DFT results

Compound, Space group, Case, Theory, Remark, Result, measured
orthorhombic NiCuSi2, Pmn21, -, LDA, doubtful: it includes the strain energy of another functional's geometry, formation energy -0.18 eV/atom, -
In4Al4P4Sb3As, R3m, -, PBE, -, lattice constant a 8.536 Å; lattice constant c 20.79 Å; density 4.295 g/cm³; mean distance to the nearest neighbour 2.492 Å; shortest distance from Sb to its first shell of neighbours 2.638 Å; longest distance from Sb to its first shell of neighbours 2.826 Å, -
AuCdSn2, P-3m1, -1.5% biaxial strain in the (10-10) plane, PET-OMat-S (machine-learned potential), -, volume 26.3 Å³/atom, -
vacancy-ordered double perovskite rubidium hexachlorotellurate, Fm-3m, -, GW (G0W0@PBEsol), -, theoretical band gap 4.06 eV, "optical gap 2.38 eV (300 K, diffuse reflectance)"
tetragonal gadolinium oxytelluride (Gd2O2Te), I4/mmm, -, PBE0, -, net magnetic moment 2.80 μB/atom, -
LiAuCl2, R-3m, -, r2SCAN, -, density 5.889 g/cm³; mean distance to the nearest neighbour 2.639 Å; lattice constant a 3.739 Å; mean distance from the Au site to its 6 nearest neighbours 2.794 Å, -
monoclinic Li3Al2Bi2, C2/m, -, PBEsol, -, mean distance from the Bi site to its 8 nearest neighbours 3.008 Å, -
LiNbO3-type InFeO3, R3c, +1% biaxial strain in the (11-20) plane, r2SCAN, not the ground state, net magnetic moment 1.00 μB/atom, -
tetragonal Ti5CN4, I4/m, -, PBEsol, -, volume 9.4 Å³/atom, -
1T-TiSe2, P-3m1, +1% biaxial strain in the (0001) plane, rev-vdW-DF2, -, "mean Fermi velocity 3.515 10⁵ m/s; energy relative to the unstrained cell 1.495 meV/atom; mean in-plane stress, positive in tension 1.328 GPa", -
tetragonal Cs2FI, P4/mbm, -, SevenNet-0 (machine-learned potential), -, volume 45.7 Å³/atom, -
orthorhombic bismuth arsenate (BiAsO4), Cmmm, -, PBE, doubtful, mean distance to the nearest neighbour 1.953 Å, -
tetragonal FeCo3Ni3Ge, P4mm, "-3.6% strain along [100], no Poisson relaxation", PBEsol, -, mean distance to the nearest neighbour 2.409 Å; shortest distance from Ge to its first shell of neighbours 2.442 Å; longest distance from Ge to its first shell of neighbours 2.504 Å, -
Ga3AlN4, Cmmm, on the lattice of Sc3AlN4, r2SCAN, without LO-TO splitting, highest zone-center phonon frequency 545 cm-1, -
HfNbAlC, P-3m1, -, r2SCAN+SOC, -, density of states within about 0.4 eV of the Fermi level 0.336 states/eV per atom, -
trigonal Zr2MoN3, P-3m1, under biaxial strain of -2% in the (0001) plane, PET-OMAD-S (machine-learned potential), -, volume 10.9 Å³/atom, -
tetragonal CaSrTi2O6, P4mm, -, r2SCAN, doubtful: it includes the strain energy of another functional's geometry, formation energy -3.39 eV/atom, -
Ge7Si3, R3m, -, GFN1-xTB (tight binding), without LO-TO splitting, highest zone-center phonon frequency 376 cm-1, -
tetragonal WMoSe6, P4mm, -, PBEsol, doubtful, density of states within about 0.2 eV of the Fermi level 0.343 states/eV per atom, -
rhombohedral Sb2Se2Te, R-3m, under biaxial strain of +2% in the (0001) plane, LDA, -, theoretical band gap 0.00 eV, -
hexagonal Ti4InAlC2, P-6m2, "+3% equibiaxial strain in (0001), other strain components zero", PET-OMAD-S (machine-learned potential), -, "energy relative to the unstrained cell 25.39 meV/atom; mean in-plane stress, positive in tension 9.106 GPa", -
MgCdGe2O6, R3, -, HSE06@PBE, -, theoretical smallest direct gap 3.954 eV, -
GeBi2Te4, -, sheet, PBEsol, -, mean distance to the nearest neighbour 2.998 Å; height between the outermost atoms 11.11 Å; lattice constant a 4.256 Å; mean distance from the Bi site to its 6 nearest neighbours 3.126 Å, -
monoclinic PtIr7Ge7Si, Cm, -, r2SCAN, -, formation energy -0.41 eV/atom, -